Computed values

rock salt strontium monoselenide
functional: HSE06+D3
mean atomic volume: 29.2 Å^3/atom
observed: volume = 30.23 Å³/atom (diffraction)

B2 TiFe
functional: optB88-vdW
mean atomic volume: 12.7 Å^3/atom
observed: volume = 13.18 Å³/atom (diffraction)

Bi3(TeO6)(BO3) (P63)
functional: HSEsol
mean atomic volume: 13.7 Å^3/atom
observed: volume = 13.97 Å³/atom (293 K, diffraction)

CuH (P63mc)
functional: HSE06+D3
mean atomic volume: 7.6 Å^3/atom
observed: volume = 8.36 Å³/atom (diffraction)

2-manganese tetraphosphide (P-1)
functional: vdW-DF3-opt2
mean atomic volume: 14.5 Å^3/atom
observed: volume = 14.61 Å³/atom (diffraction)

pentaniobium trisilicide (Nb5Si3) (I4/mcm)
functional: PBE0
mean atomic volume: 15.9 Å^3/atom
observed: volume = 16.03 Å³/atom (diffraction)

dilead trioxide (Pb2O3) (P21/c)
functional: vdW-DF3-opt2
mean atomic volume: 15.7 Å^3/atom
observed: volume = 15.28 Å³/atom (diffraction)

Heusler Ni2HfAl
functional: B3LYP
mean atomic volume: 14.3 Å^3/atom

alpha-disodium tetraborate
functional: optB86b-vdW
mean atomic volume: 11.2 Å^3/atom
observed: volume = 11.34 Å³/atom (298 K, diffraction)

hardystonite (Ca2ZnSi2O7)
functional: BLYP
mean atomic volume: 13.5 Å^3/atom
observed: volume = 12.80 Å³/atom (diffraction)

C15 HoPt2
functional: r2SCANh
mean atomic volume: 18.2 Å^3/atom
observed: volume = 18.19 Å³/atom (diffraction)

cubic perovskite strontium metagermanate
functional: RPBE
mean atomic volume: 11.8 Å^3/atom
observed: SrGeO3 (C2/c): volume = 15.91 Å³/atom (293 K, diffraction)